Computed values

With PBEsol, we obtain for CaLaPd (I4mm, #107) a wavenumber of the lowest-lying optical phonon at the Brillouin zone centre (negative if imaginary) of 77.12 cm^-1, a ρ_ph(300 K) in the ab plane of 64.46 micro-ohm cm, an e-ph resistivity at 300 K (I ∥ c) of 95.30 micro-ohm cm, an e-ph coupling constant of 0.700 and an electron mean free path (EMFP) at 300 K of 2.317 nm.
Calculations on ZrPd2Al (Fm-3m, #225) (on the lattice of ZrPd2In) with MS-B86bl yield a near-Fermi-level density of states (DOS, window half-width ≈ 0.2 eV) of 0.685 states/eV per atom and a mean magnitude of the group velocity on the Fermi surface of 4.229 10⁵ m/s.
With HSE06, we obtain for GeSe2O6 (P21/c, #14) (+1% biaxial strain in the (100) plane, other dimensions held) a calculated minimum direct band gap of 5.742 eV. Measurements on unstrained GeSe2O6 (P21/c) find a band gap of 5.27 eV (powder, optical diffuse reflectance).
With r²SCAN, we obtain for LaReSi2 (Cmcm) a volume per atom of 19.6 Å³ per atom.